PBE+D2 run on zinc telluride finished: mean electronic relative permittivity = 8.902, long-wavelength refractive index (mean over directions) = 2.984, birefringence (extraordinary less ordinary index) = 0.000; vs measured: electronic permittivity 7.28, refractive index 2.93 (cubic, point group -43m, single crystal, at 690 nm)
LDA run on AlBN₂ (R3m, rhombohedral), pressure: 10 GPa finished: mean electronic relative permittivity = 4.776, long-wavelength refractive index (mean over directions) = 2.186, birefringence (extraordinary less ordinary index) = -0.002
LDA run on Ge3N4 (I-43d) finished: mean electronic relative permittivity = 5.934
PBE run on thallium arsenic selenide (R3m, rhombohedral), under biaxial strain of -1% in the (101̄0) plane (remark: doubtful) finished: mean electronic relative permittivity = 10.60, long-wavelength refractive index (mean over directions) = 3.256; vs measured: unstrained Tl3AsSe3 (R3m): refractive index 3.15 (single crystal, at 3390 nm, light polarisation listed as perpendicular, [100] acoustic wave)
PBEsol run on ordered Cd₀.₇₅Zn₀.₂₅S₀.₇₅Se₀.₂₅ (R3m, rhombohedral) (remark: doubtful) finished: mean electronic relative permittivity = 6.955, long-wavelength refractive index (mean over directions) = 2.637
r2SCAN run on InPbI₃ (Cmcm, orthorhombic) finished: mean electronic relative permittivity = 6.399, long-wavelength refractive index (mean over directions) = 2.530
PBEsol run on Cu2GaInO4 (P-3m1) (remark: doubtful) finished: mean electronic relative permittivity = 5.723
PBE+D3(BJ) run on magnesium sulphide (P3m1, trigonal) finished: mean electronic relative permittivity = 4.021, long-wavelength refractive index (mean over directions) = 2.005, birefringence (extraordinary less ordinary index) = 0.006; vs measured: MgS (Fm-3m): refractive index 2.268 (at 589 nm, 298 K); MgS (rock-salt, Fm-3m): electronic permittivity 5.11
PBE run on ScAl₃O₆ (P3̄m1, trigonal) finished: mean electronic relative permittivity = 3.624, long-wavelength refractive index (mean over directions) = 1.904, birefringence (extraordinary less ordinary index) = -0.076
PBE+D3(BJ) run on Ti₂CO₂ (I4̄m2, tetragonal), same cell size and shape as Ge₂CO₂ (remark: doubtful) finished: mean electronic relative permittivity = 8.054, long-wavelength refractive index (mean over directions) = 2.838
PBE run on ordered Cd₀.₂₅Hg₀.₂₅Zn₀.₅S (P3m1, trigonal) (remark: doubtful) finished: mean electronic relative permittivity = 7.180, long-wavelength refractive index (mean over directions) = 2.679
PBE run on GaAl3N4 (P-43m) finished: mean electronic relative permittivity = 4.858, long-wavelength refractive index (mean over directions) = 2.204, birefringence (extraordinary less ordinary index) = 0.000
PBEsol run on titania (Pnma, orthorhombic) finished: mean electronic relative permittivity = 4.350; vs measured: TiO2 (rutile, P42/mnm): electronic permittivity 7
PBE+D3(BJ) run on InAlO₃ (R3m, rhombohedral) (remark: doubtful) finished: mean electronic relative permittivity = 5.509, long-wavelength refractive index (mean over directions) = 2.347
LDA run on Al₃AsSb₂ (I4̄m2, tetragonal) (remark: doubtful) finished: mean electronic relative permittivity = 11.41, long-wavelength refractive index (mean over directions) = 3.378
LDA run on HfSnO₄ (P4/mmm, tetragonal) (remark: doubtful) finished: mean electronic relative permittivity = 5.593, long-wavelength refractive index (mean over directions) = 2.365
PBEsol run on LaSF (P4/nmm) (remark: doubtful) finished: mean electronic relative permittivity = 5.822
PBE run on In₃Al₂BN₆ (P31m, trigonal), under uniaxial strain of -0.5% in the [0001] direction (remark: doubtful) finished: mean electronic relative permittivity = 7.160, long-wavelength refractive index (mean over directions) = 2.676
PBEsol run on CuAu-ordered Ga2PAs (P-4m2) (remark: doubtful) finished: mean electronic relative permittivity = 12.17, long-wavelength refractive index (mean over directions) = 3.489
PBEsol run on ordered Mg₀.₅Hg₀.₅S (P4̄m2, tetragonal), ε_biax = -3.6% in the (001) plane, all other strains zero (remark: doubtful) finished: mean electronic relative permittivity = 6.298, long-wavelength refractive index (mean over directions) = 2.510
PBE run on PbTiO3 (I4/mcm) finished: mean electronic relative permittivity = 8.507, long-wavelength refractive index (mean over directions) = 2.917; vs measured: PbTiO3 (P4mm): electronic permittivity 7 (300 K), refractive index 2.668 (ceramic, at 633 nm)
PBE+D3(BJ) run on Janus SnSSe (P3m1, trigonal), pressure: 1 GPa (remark: doubtful) finished: mean electronic relative permittivity = 10.99
PBEsol run on TlSe-type thallium indium disulfide (remark: doubtful) finished: mean electronic relative permittivity = 8.409, long-wavelength refractive index (mean over directions) = 2.900; vs measured: TlInS2 (C2/c): electronic permittivity 6.55 (in the basal plane, 300 K, Wemple-DiDomenico fit to the visible and near-infrared index), refractive index 2.58 (at 1100 nm, in the basal plane, 300 K, reflection and transmission)
PBE run on ordered Sc₀.₂₅Ga₀.₂₅Al₀.₅N (P4mm, tetragonal), under uniaxial strain of -1% in the [100] direction (remark: doubtful) finished: mean electronic relative permittivity = 8.971, long-wavelength refractive index (mean over directions) = 2.995